First-principles data

Q: What does PBE+U give for EuNiGa3 (space group Pm-3m)?
A: The cell length a is 6.516 Å.

Task: estimate the MACE-MPA-0 (machine-learned potential) result for Ga6SbBi5 (space group Pmm2) (+2.4% uniaxial strain along [100]).
Answer: cell volume per atom 32.4 Å3/atom

Q: What does PBEsol give for SrHfBi2Sb4 (space group P4/mmm) (+3% biaxial strain in the (001) plane)?
A: The average in-plane stress (σ_xx + σ_yy)/2 (tensile > 0) is 1.681 GPa.

Task: estimate the LDA result for a 2D slab of BiAs5Se2Te7 (on the lattice of BiSb5Se2Te7).
Answer: electron affinity (EA) 5.28 eV

Q: What does Tersoff (force field) give for 4H diamond (C) (space group P63/mmc)?
A: The c44 is 537.9 GPa, the Voigt-Reuss-Hill Poisson ratio ν_VRH is 0.035, the empirically predicted hardness H_V is 86.72 GPa, the longitudinal sound speed in the polycrystalline material is 18.40 km/s, the transverse wave speed c_T in a polycrystalline solid is 12.77 km/s and the θ_D from the mean sound velocity is 2319 K.
As measured, C (diamond, 3-layer polytype, Fd-3m) has a Debye temperature of 1860 K (calorimetric, fitted where Cm = half of 3R). As measured, C (diamond, Fd-3m) has a Poisson's ratio of 0.07 (indenter), a Vickers hardness of 7000 kgf/mm², or 68.65 GPa, a longitudinal speed of sound of 18.3 km/s and a transverse speed of sound of 12.8 km/s.

Q: What does LDA give for Cs4P3Cl3 (space group Cm)?
A: The directional harmonic mean hole mass ⟨1/m_h*⟩⁻¹ is 4.787 m_e.

Q: What does PBE0@PBE give for M'-YTaO4 (space group P2/c)?
A: The calculated minimum direct band gap is 7.083 eV.
As measured, YTaO4 (C2/c) has a band gap of 5.0 eV (transmittance).

Task: estimate the HSE06@PBE result for KLaSn2O6 (space group P4/mmm).
Answer: calculated bandgap energy 3.17 eV

Task: estimate the PBE result for akimotoite (MgSiO3) (space group R-3) (-2% biaxial strain in the (0001) plane).
Answer: cell volume per atom 8.8 Å3/atom
When unstrained MgSiO3 (R-3) is measured, the volume is 8.75 Å³/atom (diffraction).

Q: What does GLLB-SC give for Na2PdC2 (space group P-3m1) (+2% biaxial strain in the (0001) plane)?
A: The average electron effective mass is 0.31 m_e.

Q: What does PBE give for Ru8FePt7Bi8 (space group Fm-3m)?
A: The max. atomic spin moment m_s is 0.000 μB.

Task: estimate the PET-OMat-S (machine-learned potential) result for SrY2CoO5 (space group Immm).
Answer: min. optical phonon freq. at Γ (imag. as negative) -60.26 cm^-1

Task: estimate the AM05 result for Rb2SnBr4Cl2 (space group I4/mmm).
Answer: calculated minimum direct band gap 1.347 eV

Q: What does PBE give for Ti4AlN3 (space group P63/mmc) (+2.4% uniaxial strain along [11-20])?
A: The cell volume per atom is 11.6 Å3/atom.
As measured, unstrained Ti4AlN3 (P63/mmc) has a volume of 11.33 Å³/atom (diffraction).

Task: estimate the PBEsol result for FeScO3 (space group R32) (remark: not the ground state).
Answer: enthalpy of formation -2.33 eV atom⁻¹

Q: What does PBEsol give for Cu3Ti-type Cu3Sn (+2.4% biaxial strain in the (001) plane)?
A: The first-shell Sn bond distance (max.) is 2.791 Å and the strain along the (001) plane normal is -3.184 %.